First-principles data

Task: estimate the DFT-PBEsol result for Ti4HgPbC2 (P-6m2, No. 187) (under biaxial strain of +1% in the (11-20) plane, other dimensions fixed).
Answer: electronic density of states near the Fermi level (within about 0.2 eV) 0.420 states/eV per atom, ΔE vs. the undeformed cell 3.018 meV atom⁻¹ and average in-plane stress (σxx + σyy)/2 (tensile > 0) 3.173 GPa

Task: estimate the DFT-HSE06 result for a two-dimensional crystal of TiPtS2Se2.
Answer: IP 5.66 eV

Q: What does HSE06+D3(BJ) give for Hg2STe (P-4m2, No. 115)?
A: The theoretical band-gap energy is 0.00 eV.

Q: What does rigid-ion Morse (force field) give for Zn2Sn3O8 (C2/m)?
A: The atomic volume is 12.3 Å^3/atom.

Q: What does DFT-PBEsol give for Ga5SbP4As2 (Cm, No. 8)?
A: The mean distance between the antimony site and the 4 closest atoms is 2.710 Å.

Experiment gives Al0.5Ga1.5O3 (alloy, monoclinic beta, C2/m) a band gap of 5.15 eV (film, XPS energy loss onset).
Task: estimate the HSE06@PBE result for Ga3AlO6 (R3, No. 146) ((0001) plane strained biaxially by +3%).
Answer: theoretical band-gap energy 4.02 eV

Measurements on unstrained TiAg (P4/mmm) find a volume of 17.17 Å³/atom (diffraction).
Q: What does TPSS give for B11 TiAg (P4/nmm, No. 129) (uniaxial strain ε = -0.75% along [100])?
A: The atomic volume is 16.9 Å^3/atom.

Task: estimate the DFT-PBE result for HfNbO4 (P-4m2).
Answer: electronic density of states near the Fermi level (within about 0.2 eV) 0.658 states/eV per atom

Q: What does PET-OMat-S (machine-learned potential) give for SnSi7 (Pm) (+1% biaxial strain in the (001) plane)?
A: The ΔE vs. the undeformed cell is 2.339 meV atom⁻¹ and the average in-plane stress (σxx + σyy)/2 (tensile > 0) is 1.682 GPa.

Task: estimate the DFT (LDA) result for Al2SeS (R3m, No. 160).
Answer: directional harmonic mean hole mass ⟨1/mh*⟩⁻¹ 0.461 m0

Q: What does CHGNet 0.3.0 (machine-learned potential) give for orthorhombic PtSi (sheared by +4.5% between the [001] and [100] axes)?
A: The ΔE vs. the undeformed cell is 2.985 meV atom⁻¹ and the shear stress τ is 1.332 GPa.

Task: estimate the DFT-PBEsol result for InGaAlN3 (Imm2, No. 44) ((001) plane strained biaxially by +2.4%).
Answer: CBM effective mass 0.14 m0

Q: What does DFT-PBEsol give for IrAgNiAl9 (P4mm)?
A: The E_form is -0.21 eV/atom.

Q: What does DFT (LDA) give for a two-dimensional crystal of Mo2SeS3 (-1.6% in-plane biaxial strain) (remark: without LO-TO splitting)?
A: The highest Γ-point phonon frequency is 468 1/cm.

Q: What does DFT (LDA) give for InAl5N6 (P3m1, No. 156)?
A: The theoretical minimum direct band gap is 1.656 eV.

Q: What does DFT-PBEsol give for Mg2SnSiO6 (R3, No. 146) (uniaxial strain ε = +1.5% along [0001])?
A: The mean lateral strain ε_lat is -0.226 %.